Simulation summary

Q: What does PET-OMat-S (machine-learned potential) give for VHf3O8 (space group R-3m) (remark: without LO-TO splitting)?
A: The highest optical phonon frequency at Γ is 609 1/cm.

Task: estimate the PET-MAD-S 1.6 (machine-learned potential) result for GaAg2SbSe4 (space group Cmme) (remark: without LO-TO splitting).
Answer: highest optical phonon frequency at Γ 208 1/cm

Q: What does GGA-PBEsol give for InNi2Pd (space group P4/mmm) (remark: without LO-TO splitting)?
A: The highest optical phonon frequency at Γ is 242 1/cm.

Task: estimate the PET-MAD-S 1.6 (machine-learned potential) result for AuNaS (space group P6_3/mmc) (remark: without LO-TO splitting).
Answer: highest optical phonon frequency at Γ 177 1/cm

Q: What does MACE-MPA-0 (machine-learned potential) give for ZrAuP2 (space group P4/nmm) (remark: without LO-TO splitting)?
A: The highest optical phonon frequency at Γ is 269 1/cm.

Task: estimate the PET-OMat-S (machine-learned potential) result for CoRu9 (space group P-6m2) (remark: without LO-TO splitting).
Answer: highest optical phonon frequency at Γ 256 1/cm

Q: What does PET-OMat-S (machine-learned potential) give for Pb12SnSi (space group R3m) (remark: without LO-TO splitting)?
A: The highest optical phonon frequency at Γ is 240 1/cm.

Q: What does SevenNet-0 (machine-learned potential) give for Sn2AgSe3 (space group Immm) (remark: without LO-TO splitting)?
A: The highest optical phonon frequency at Γ is 125 1/cm.

Q: What does PET-MAD-S 1.6 (machine-learned potential) give for HfZrSi2 (space group P4/mmm) (remark: without LO-TO splitting)?
A: The highest optical phonon frequency at Γ is 378 1/cm.

Q: What does SevenNet-0 (machine-learned potential) give for NaCs2P (space group P6_3/mmc) (remark: without LO-TO splitting)?
A: The highest optical phonon frequency at Γ is 160 1/cm.

Task: estimate the HSE result for V2CSb (space group P63/mmc) (remark: without LO-TO splitting).
Answer: highest optical phonon frequency at Γ 676 1/cm

Q: What does EAM (force field) give for Pt2NiAgAl8 (space group P2/m) (remark: without LO-TO splitting)?
A: The highest optical phonon frequency at Γ is 307 1/cm.

Q: What does PET-OMat-S (machine-learned potential) give for NaCl-type HfC (remark: without LO-TO splitting)?
A: The highest optical phonon frequency at Γ is 365 1/cm.

Task: estimate the PET-OMAD-S (machine-learned potential) result for CuLaCaAsP (space group Cm) (remark: without LO-TO splitting).
Answer: highest optical phonon frequency at Γ 277 1/cm

Task: estimate the MACE-MPA-0 (machine-learned potential) result for TiCdP2O8 (space group C2/m) (remark: without LO-TO splitting).
Answer: highest optical phonon frequency at Γ 1102 1/cm

Q: What does MACE-MPA-0 (machine-learned potential) give for Sc2SiO5 (space group Pnma) (remark: without LO-TO splitting)?
A: The highest optical phonon frequency at Γ is 983 1/cm.

Q: What does r²SCAN give for Au2U (space group P6/mmm) (remark: not the ground state; doubtful: it relaxed to a cell whose proportions differ from the given one's by over 8%; without LO-TO splitting)?
A: The highest optical phonon frequency at Γ is 147 1/cm.

Q: What does DFT-LDA give for MoP (space group P6_3/mmc) (ε_biax = +1% in the (0001) plane) (remark: without LO-TO splitting)?
A: The highest optical phonon frequency at Γ is 467 1/cm.
As measured, unstrained MoP (P-6m2) has a highest zone-centre phonon of 409 cm⁻¹ (single crystal, Raman at room temperature).

Task: estimate the r2SCAN+D3(BJ) result for Ga2SeS (space group R3m) (remark: without LO-TO splitting).
Answer: highest optical phonon frequency at Γ 343 1/cm
Measurements on GaSe0.5S0.5 (alloy, layered hexagonal, P63/mmc) find a highest zone-centre phonon of 340 cm⁻¹ (Raman spectroscopy).

Q: What does MACE-MPA-0 (machine-learned potential) give for TiHf4N4 (space group I4/m) (remark: without LO-TO splitting)?
A: The highest optical phonon frequency at Γ is 523 1/cm.

Task: estimate the MACE-MPA-0 (machine-learned potential) result for W2AlNaO8 (space group P-3m1) (remark: without LO-TO splitting).
Answer: highest optical phonon frequency at Γ 972 1/cm

Q: What does EAM (force field) give for Ni5Pd2Fe (space group I4/mmm) (remark: without LO-TO splitting)?
A: The highest optical phonon frequency at Γ is 287 1/cm.

Task: estimate the MACE-MPA-0 (machine-learned potential) result for ZrSc4N (space group C2/c) (remark: without LO-TO splitting).
Answer: highest optical phonon frequency at Γ 409 1/cm

Q: What does GGA-PBEsol give for Co4Ir2MoW (space group Amm2) (remark: without LO-TO splitting)?
A: The highest optical phonon frequency at Γ is 274 1/cm.

Q: What does rVV10 give for MoNbSe4 (space group Pm) (remark: without LO-TO splitting)?
A: The highest optical phonon frequency at Γ is 285 1/cm.

Task: estimate the PET-OMat-S (machine-learned potential) result for HgPbZn2S3Se (space group Cm) (remark: without LO-TO splitting).
Answer: highest optical phonon frequency at Γ 298 1/cm

Q: What does GGA-PBEsol give for B6Bi (space group R-3m) (remark: without LO-TO splitting)?
A: The highest optical phonon frequency at Γ is 971 1/cm.

Q: What does GGA-PBEsol give for InNi12Si3 (space group P4/mmm) (remark: without LO-TO splitting)?
A: The highest optical phonon frequency at Γ is 334 1/cm.

Task: estimate the SevenNet-l3i5 (machine-learned potential) result for Cu7Co5 (space group Cmmm) (remark: without LO-TO splitting).
Answer: highest optical phonon frequency at Γ 292 1/cm

Q: What does PET-OMat-S (machine-learned potential) give for AgAuMn (space group I4mm) (remark: without LO-TO splitting)?
A: The highest optical phonon frequency at Γ is 174 1/cm.

Task: estimate the HSE result for Cu6Ni (space group R-3) (remark: without LO-TO splitting).
Answer: highest optical phonon frequency at Γ 229 1/cm

Task: estimate the r2SCAN+D3(BJ) result for C18H10Cl2 (space group P-1) (remark: without LO-TO splitting).
Answer: highest optical phonon frequency at Γ 3207 1/cm